| Formula | Symmetry | Method | Result | measured |
|---|---|---|---|---|
| tetragonal Gd2ZnSb4 | I-4m2, tetragonal | r²SCAN | atomic volume 26.9 Å³ per atom | - |
| laitakarite (Bi4Se3) | R-3m, rhombohedral | GGA-PBE | formation energy from the elements -0.27 eV per atom | - |
| tetragonal Li5CaEuBi3 | I4mm, tetragonal | r2SCAN+rVV10 | density ρ 6.03 g/cm3; decomposition energy (negative if stable) 15 meV per atom; cohesive energy per atom 2.85 eV per atom | - |
| cubic perovskite cesium magnesium fluoride | - | HSE | calculated bandgap energy 9.09 eV | - |
| hexagonal VIr3 | P63/mmc, hexagonal | GGA-PBE | shear modulus 191 GPa; elastic modulus (E) 479 GPa | - |
| trigonal LaAcCl6 | P-3, trigonal | r2SCAN+rVV10 | atomic volume 27.4 Å³ per atom | - |
| cubic ScAuSi | F-43m, cubic | r2SCAN+rVV10 | density ρ 7.75 g/cm3; cohesive energy per atom 5.01 eV per atom | - |
| trigonal K4(SO4)Te | P3m1, trigonal | r2SCAN+rVV10 | total magnetic moment per atom 0.00 Bohr magnetons per atom | - |
| tetragonal RbReNCl5 | I4/mmm, tetragonal | r2SCAN+rVV10 | calculated bandgap energy 0.81 eV | - |
| orthorhombic K2CdIn2Bi4 | Cmce, orthorhombic | r2SCAN+rVV10 | formation energy from the elements -0.28 eV per atom | - |
| orthorhombic RbTiF4 | Cmcm, orthorhombic | r2SCAN+U | maximum magnetic moment on an individual atom 0.70 μB; net magnetization 0.00 T; magnetic energy difference ΔE = E_other − E_FM (lowest-energy other order) -18 meV per magnetic atom | - |
| MnSe | P4/nmm | HSE | calculated direct band gap 3.01 eV | MnSe (F-43m): band gap 3.4 eV (film) |